DFT results

Within r2SCAN, LaCO3F in P-62m (+3.6% [0001]/[11-20] shear strain) is found to have an E_strain of 1.882 meV/atom and a τ of 1.337 GPa.

Within SevenNet-0 (machine-learned potential), Au2Al in I4/mcm is found to have a formation energy of -0.32 eV atom⁻¹. In the lab, Au2Al (γ) shows a formation enthalpy of -104.7 kJ/mol.

Rb2NbSeI2Br3 in Fmm2 was studied in r2SCAN (remark: doubtful), where its me* equals 1.30 m0.

Mg2CoZn2Ag in C2/m was studied in HSE06, where its computed E_gap equals 0.00 eV.

TeO2 in Fdd2 was studied in r2SCAN (remark: doubtful: it relaxed to a cell whose proportions differ from the given one's by over 8%), where its computed minimum vertical band gap equals 4.384 eV. In experiments on TeO2 (alpha-TeO2 (paratellurite), P41212), the smallest direct gap is 3.79 eV (powder, diffuse reflectance spectroscopy).

Sn2GePb5 in Pm ((001) biaxial strain, ε = +3%) was studied in HSE03, where its computed E_gap equals 0.00 eV.

rhombohedral BaTiO3 in R3m (under uniaxial strain of -2.4% in the [1-100] direction, other dimensions fixed) was studied in r2SCAN, where its E_strain equals 7.257 meV/atom and its stress along the uniaxial loading direction (positive for tension) equals -7.215 GPa.

BaSrPd2Ga2 in P-3m1 was studied in r2SCAN, where its formation energy equals -0.66 eV atom⁻¹.

Within PBEsol, Cd4HgSTe4 in R3m (remark: without LO-TO splitting) is found to have a highest-frequency Γ mode without LO–TO splitting of 263 cm^-1.

Within SevenNet-l3i5 (machine-learned potential), WMoRu in P4/nmm is found to have a mean atomic volume of 15.4 Å3/atom.

Within HSE12s, W2IrCo in I4/mmm is found to have a c13 of 221.2 GPa, a c33 of 572.5 GPa, a c44 of 206.9 GPa, a VRH Poisson's ratio of 0.277, a longitudinal sound speed in the polycrystalline material of 5.546 km/s and a S-wave velocity of the polycrystalline material of 3.080 km/s.

KNa2P in Fm-3m was studied in PET-OMat-S+D3(BJ) (machine-learned potential), where its Hill shear modulus equals 17.72 GPa, its aggregate Young's modulus Y (VRH) equals 43.44 GPa, its c11 equals 45.07 GPa, its c12 equals 17.03 GPa, its c44 equals 20.73 GPa and its VRH Poisson's ratio equals 0.226.

Within PBEsol, Pb7Sn3 in C2/m (+1% biaxial strain in the (001) plane) is found to have an average DOS within approximately ±0.2 eV of the Fermi level of 0.495 states/eV per atom, an E_strain of 1.450 meV/atom and an average in-plane stress (σxx + σyy)/2 (tensile > 0) of 0.791 GPa.

Within PBEsol, TaRuIrAl in Pmmm is found to have a S-wave velocity of the polycrystalline material of 2.700 km/s and a θD from the mean sound velocity of 368.1 K.

V2MoCr in Fm-3m was studied in PET-OMAD-S (machine-learned potential), where its bulk modulus B equals 212 GPa.

Within HISS, CaMg2VO4 in Cmmm (remark: not the ground state) is found to have a computed E_gap of 2.93 eV.